Simulation summary

At the r2SCAN+D3(BJ) level, C14H8N2 (P21, No. 4) (at 3 GPa) (remark: doubtful: this method may have relaxed the cell to another structure than the given one; without LO-TO splitting) shows a top zone-centre optical mode of 3271 cm⁻¹.
According to SevenNet-0 (machine-learned potential), Zr2S3 (C2/m, No. 12) (-1.5% uniaxial deformation along [100]) has an energy difference ΔE with respect to the unstrained lattice of 1.218 meV/atom and a uniaxial stress (tension positive) of -1.249 GPa.
According to SevenNet-l3i5 (machine-learned potential), Zr6FeCd5 (Immm, No. 71) has an average volume per atom of 21 A^3/atom.
In the lab, HgI (I4/mmm) at ambient pressure shows a volume of 35.39 Å³/atom (diffraction). According to rev-vdW-DF2, HgI (I4/mmm, No. 139) (at 2 GPa) has an average volume per atom of 32 A^3/atom.
According to DFT-PBEsol, LiCu3ZrTe4 (P-43m, No. 215) has an elastic constant C44 of 14.04 GPa, a median optical transition energy E_med of 3.678 eV, a ν (Hill average) of 0.338, a longitudinal sound speed in the polycrystalline material of 3.311 km s⁻¹, a polycrystalline shear wave velocity of 1.640 km s⁻¹ and a ΘD (elastic) of 186.9 K.
According to PET-OMat-S (machine-learned potential), AgZnTe2 (I-42d, No. 122) has a compression modulus of 40 GPa.
At the DFT-PBEsol level, Sc6Ru3Ir2 (Immm, No. 71) shows a ΘD (elastic) of 316.6 K.
According to hybrid DFT (HSE06), Ag2HgSiS2Se2 (Fmm2, No. 42) has a computed bandgap energy of 1.1 eV.
According to DFT (r2SCAN), MgCoPd2B (P4/mmm, No. 123) has a computed bandgap energy of 0.0 eV.
At the DFT-PBEsol level, LuAgMo2O8 (P-3m1, No. 164) (remark: without LO-TO splitting) shows a top zone-centre optical mode of 960 cm⁻¹.
At the hybrid DFT (HSE06) level, In7GaP5Sb3 (R3m, No. 160) (under biaxial strain of -0.75% in the (0001) plane) shows an energy difference ΔE with respect to the unstrained lattice of 1.279 meV/atom and an average in-plane stress (tensile positive) of -0.976 GPa.
At the hybrid DFT (HSE06) level, Zr3O (P-31c, No. 163) (lattice parameters set to Ti3O values) shows a computed bandgap energy of 0.0 eV.
According to PET-OMAD-S (machine-learned potential), AuZn2Ga (P4/mmm, No. 123) has an E_f of -0.1 eV atom⁻¹.
At the DFT (r2SCAN) level, SrAuAs (P-6m2) shows a computed bandgap energy of 0.0 eV.
At the PBEsol+DMFT level, SnVMoS6 (P3m1, No. 156) (at 3 GPa) shows a maximum PM-phase persistent d-shell moment of 0.666 μ_B, a largest instantaneous d-shell magnetic moment of 1.883 μ_B and a m*/m_band of 1.538.
At the DFT (r2SCAN) level, CuCd2ScTe4 (I-42m, No. 121) shows a ΘD (elastic) of 159.6 K.